First-principles data

Crystal, Space group, expt., Functional, Result
A15 V3Ga, "Pm-3n, no. 223", -, rev-vdW-DF2, net spin moment 0.00 μB per atom
Cs2SnP2Se6, "P21/c, no. 14", "volume = 32.97 Å³/atom (293 K, diffraction)", vdW-DF2, cell volume per atom 36.8 Å³/atom